Simulation summary

| Compound | Space group | System | Method | Remark | Cell volume per atom [Å³ per atom] | lab value |
|---|---|---|---|---|---|---|
| Cd5Hg2STe6 | Cm | -1.2% biaxial strain in the (001) plane | DFT (r2SCAN) | - | 33 | - |
| intermetallic CrFe3 | R-3m | - | PET-OMat-S (machine-learned potential) | - | 11 | - |
| Hg5Se3Te2 | Imm2 | at 2 GPa | DFT (r2SCAN) | - | 31 | - |
| cadmium lead oxide CdPbO3 | R-3 | - | DFT (r2SCAN) | - | 14 | - |
| hafnium vanadium chromium nitride HfVCr2N2 | Amm2 | - | DFT (PBEsol) | - | 11 | - |
| intermetallic PdCo2Sn2 | Pmma | - | DFT (PBEsol) | - | 15 | - |
| α-Zn3P2 | - | +1.2% uniaxial strain along [001] | DFT (r2SCAN) | - | 18 | unstrained Zn3P2 (P42/nmc): volume 18.59 Å³/atom (diffraction) |
| LiSb3O4F2 | Amm2 | - | DFT (PBEsol) | doubtful: two programs disagree under PBEsol | 16 | - |
| Ga3Al5N7As | P3m1 | - | PET-OMat-S (machine-learned potential) | - | 13 | - |
| lanthanum silver selenide LaAg5Se4 | C2/m | +1.6% biaxial strain in the (100) plane | SG4 | - | 23 | - |
| Cu2ZnSnS3Se | Cc | +3% biaxial strain in the (001) plane | DFT (PBEsol) | - | 21 | - |
| rock-salt CdTe | - | -1.5% biaxial strain in the (110) plane | DFT (r2SCAN) | - | 28 | unstrained CdTe (F-43m): volume 34.01 Å³/atom (diffraction) |